Crystal  Space group  System  Method  Remark  Result  lab value
KInAs  C2/m  -  PBEsol  -  volume per atom 30.5 Å3/atom  -
C$_{20}$H$_{20}$S$_2$  P$\bar{1}$  P = 1 GPa  r2SCAN+D3(BJ)  doubtful  hole effective mass (harmonic mean over directions) 2.484 mₑ  -
FeSi$_2$ (iron disilicide)  Cmce  (010) biaxial strain, ε$_∥$ = -3%, ε$_⊥$ = 0  PBEsol  -  hole effective mass (harmonic mean over directions) 0.279 mₑ; strain energy 34.04 meV/atom; average in-plane stress (tensile positive) -16.08 GPa  unstrained FeSi2 (Cmce): hole mass 0.9 m_e (multi-band fit to Udono's measured conductivity)
P$_2$TeZr$_2$  Immm  -  M11-L  -  near-Fermi-level density of states (DOS, window half-width ≈ 0.2 eV) 0.063 states/eV per atom  -